* NaLi2(NO3)3 (space group #15): r2SCAN, of the electrons alone, at long wavelengths refractive index 1.554, birefringence 0.247
* CdSbSe2I (space group #160): r2SCAN, of the electrons alone, at long wavelengths refractive index 3.269, birefringence 1.069
* Cs2TeSe2 (space group #71): r2SCAN, of the electrons alone, at long wavelengths refractive index 2.576, birefringence 1.321
* Nd2W2O7(TeO3)2 (space group #2): r2SCAN, of the electrons alone, at long wavelengths refractive index 2.077, birefringence 0.109
* MgMoO4 (space group #63): r2SCAN, of the electrons alone, at long wavelengths refractive index 1.798, birefringence 0.039; vs observed: MgMoO4 (C2/m): refractive index 1.82 (powder, at 589 nm, least principal value, grain immersion in white light)
* PaSbO4 (space group I41/amd): r2SCAN, of the electrons alone, at long wavelengths refractive index 2.700, birefringence 0.071
* MoO2F2 (space group #9): r2SCAN, of the electrons alone refractive index 1.737, birefringence 0.089
* RbNaSiO3 (space group #4): r2SCAN, of the electrons alone, at long wavelengths refractive index 1.590, birefringence 0.016
* YCuAsI (space group #164): r2SCAN, of the electrons alone, at long wavelengths refractive index 2.905, birefringence 0.713
* Ba4O3(O2) (space group #6): r2SCAN, of the electrons alone, at long wavelengths refractive index 1.947, birefringence 0.064
* Li2PbGeS4 (space group #91): r2SCAN, of the electrons alone, at long wavelengths refractive index 3.449, birefringence 0.649
* Cs2OsWO8 (space group #121): r2SCAN, of the electrons alone, at long wavelengths refractive index 1.747, birefringence 0.065
* Rb5Lu3F14 (space group #128): r2SCAN, of the electrons alone, at long wavelengths refractive index 1.426, birefringence 0.003
* Cs3GaWO6 (space group #36): r2SCAN, of the electrons alone, at long wavelengths refractive index 1.678, birefringence 0.029
* rhombohedral NaAsF6: r2SCAN, of the electrons alone, at long wavelengths refractive index 1.358, birefringence 0.002
* delafossite CuScO2 (space group R-3m): r2SCAN, of the electrons alone, at long wavelengths refractive index 2.344, birefringence 0.189
* PdV2O6 (space group P2/m): r2SCAN, of the electrons alone, at long wavelengths refractive index 2.214, birefringence 0.693
* KPd2S3 (space group #166): r2SCAN, of the electrons alone refractive index 2.933
* Pb2B2O5 (space group #2): r2SCAN, of the electrons alone, at long wavelengths refractive index 2.010, birefringence 0.149
* LiPSe3 (space group #12): r2SCAN, of the electrons alone refractive index 2.609, birefringence 0.464
* Ca2TiO4 (space group #26): r2SCAN, of the electrons alone, at long wavelengths refractive index 2.148, birefringence 0.068
* BaTi2O5 (space group C2): r2SCAN, of the electrons alone refractive index 2.210, birefringence 0.064
* rhombohedral PbZrO3 (space group #160): r2SCAN, of the electrons alone, at long wavelengths refractive index 2.321, birefringence 0.054; vs observed: PbZrO3 (Pbam): refractive index 2.2 (at 589 nm, greatest principal value)
* K2GeO2S (space group C2/m): r2SCAN, of the electrons alone, at long wavelengths refractive index 1.682, birefringence 0.180
* LiTbMo2O8 (space group #5): r2SCAN, of the electrons alone, at long wavelengths refractive index 2.012, birefringence 0.016
* LaTaON2 (space group #26): r2SCAN, of the electrons alone, at long wavelengths refractive index 2.915, birefringence 0.359
* Na2W2O7 (space group Cmce): r2SCAN, of the electrons alone, at long wavelengths refractive index 1.758, birefringence 0.200
* Na2Mg3Cl8 (space group #166): r2SCAN, of the electrons alone, at long wavelengths refractive index 1.594, birefringence 0.039
* Rb2BaTa2O7 (space group #139): r2SCAN, of the electrons alone, at long wavelengths refractive index 1.993, birefringence 0.129
* NaPdPS4 (space group #140): r2SCAN, of the electrons alone, at long wavelengths refractive index 2.278, birefringence 0.842
* MgTiO(PO4)F (space group #19): r2SCAN, of the electrons alone, at long wavelengths refractive index 1.897, birefringence 0.163
* La2BeO4 (space group #62): r2SCAN, of the electrons alone, at long wavelengths refractive index 1.933, birefringence 0.011